Computed values

Q: What does GGA-PBEsol give for ScCd3AlO6 (R3m) (remark: without LO-TO splitting)?
A: The highest Γ-point phonon frequency is 689 1/cm.

Task: estimate the Stillinger-Weber (force field) result for CdZn3Se2Te2 (Cm) (remark: without LO-TO splitting).
Answer: highest Γ-point phonon frequency 305 1/cm

Task: estimate the PET-OMAD-S (machine-learned potential) result for Ti7MnGe4 (C2/m) (remark: without LO-TO splitting).
Answer: highest Γ-point phonon frequency 368 1/cm

Task: estimate the DFT-LDA result for MgO (P42/mnm) (remark: without LO-TO splitting).
Answer: highest Γ-point phonon frequency 625 1/cm
Measurements on MgO (rocksalt, Fm-3m) find a highest zone-centre phonon of 396 cm⁻¹ (single crystal, 300 K, infrared spectroscopic ellipsometry).